Ti4TaCu3 in P4/mmm, tetragonal by PBEsol (remark: without LO-TO splitting) -> maximum zone-center phonon frequency (no LO-TO splitting) 237 cm⁻¹
NbIrCo2 in P4/mmm by PET-OMat-S (machine-learned potential) (remark: without LO-TO splitting) -> maximum zone-center phonon frequency (no LO-TO splitting) 227 cm⁻¹
VNi5 in P4/mmm, tetragonal by PBEsol -> lowest q = 0 optical phonon frequency ν_opt (minus sign if imaginary) 114.3 cm⁻¹
ZnMg3S3Se in R3m, rhombohedral, +1.5% biaxial strain in the (11-20) plane by AM05 -> theoretical energy gap 2.04 eV
AgHgPTe4 in Pc, monoclinic by PBEsol -> Debye temperature derived from elastic moduli 162.8 K
PtSBr2 in P21/m by LDA (remark: without LO-TO splitting) -> maximum zone-center phonon frequency (no LO-TO splitting) 387 cm⁻¹
HfAu4 in I4/m, +1% uniaxial strain along [001] by HISS -> theoretical energy gap 0.00 eV
tungstic oxide (WO3) in P-421m, tetragonal, -1.5% biaxial strain in the (001) plane by B3LYP -> cell volume per atom 14.1 A^3/atom; vs experimental value: unstrained WO3 (P21/c): volume 13.24 Å³/atom (diffraction)